- tetragonal Al5AgTa2 (P4/mmm, No. 123): EAM (force field) (remark: without LO-TO splitting) highest phonon wavenumber at q = 0 (without LO–TO splitting) 284 cm-1
- Mg8SiGe3 (Pm-3m): PET-OMAD-S (machine-learned potential) volume 21.3 Å³/atom
- Ca4TeSe3 (Pm-3m): DFT (PBEsol) formation energy -1.91 eV/atom
- Rh (elemental rhodium): DFT (PBEsol) single-crystal elastic constant C44 213.0 GPa, Voigt-Reuss-Hill Poisson ratio ν_VRH 0.254, aggregate compressional wave velocity VP 6.483 km/s, polycrystalline transverse sound velocity 3.724 km/s, elastic Debye temperature θD 516.8 K; vs lab value: C44 = 184 GPa (fcc, 300 K), Poisson's ratio = 0.26 (fcc), longitudinal speed of sound = 6190 m/s, transverse speed of sound = 3470 m/s, Debye temperature = 480 K (low-temperature value)
- wurtzite gallium monophosphide (P63mc, No. 186): DFT (PBEsol) single-crystal elastic constant C33 187.8 GPa, single-crystal elastic constant C44 42.30 GPa, Voigt-Reuss-Hill Poisson ratio ν_VRH 0.245, calculated Vickers hardness (empirical relation) 7.856 GPa, aggregate compressional wave velocity VP 6.083 km/s, polycrystalline transverse sound velocity 3.537 km/s; vs lab value: GaP (F-43m): Poisson's ratio = 0.305 (298 K), longitudinal speed of sound = 6.32 km/s (298 K), transverse speed of sound = 3.75 km/s; GaP (zincblende, F-43m): Knoop hardness = 964 kgf/mm²
- γ-CuTi (P4/nmm, No. 129): EAM (force field) volume 14.8 Å³/atom; vs lab value: volume = 14.22 Å³/atom (diffraction)
- antifluorite Rb2Te (Fm-3m), -2% uniaxial strain along [001]: PET-OMAD-S (machine-learned potential) volume 49.5 Å³/atom
- trigonal La2O2Se (lanthanum oxyselenide) (P-3m1, No. 164): DFT-LDA calculated Eg (direct) 2.609 eV
- zinc-blende ZnS (F-43m): DFT (PBEsol) volume 19.2 Å³/atom; vs lab value: volume = 19.84 Å³/atom (diffraction)
- HfNb2CN2 (P-3m1): DFT (PBE) volume 11.4 Å³/atom
- cubic CdBa3F8 (Pm-3m, No. 221): GLLB-SC (remark: doubtful) mh* (harmonic average over directions) 3.494 mₑ
- Cr (Im-3m): AM05 (remark: doubtful) DOS near EF (about ±0.4 eV) 0.742 states/eV per atom
- 2H-SiGe, -2.4% biaxial strain in the (0001) plane: GW (G0W0@PBE) calculated energy band gap 0.80 eV; vs lab value: Si0.5Ge0.5 (alloy, amorphous): optical gap = 1.45 eV (film, hydrogenated a-Si,Ge:H, about 50 at.% Ge, glow discharge, Tauc plot)
- tetragonal Ru3TaAl2 (P4/mmm, No. 123): DFT (PBE) DOS near EF (about ±0.2 eV) 0.346 states/eV per atom
- cubic AgMo3 (Pm-3m, No. 221), on the lattice of Mo3Ni: DFT (PBEsol) average nearest-neighbor distance 2.709 Å, average Ag-site bond length (12 nearest neighbors) 2.709 Å
- cubic Sn4Ni4TiZr3 (P-43m, No. 215): DFT (PBE) polycrystalline transverse sound velocity 3.089 km/s, elastic Debye temperature θD 383.6 K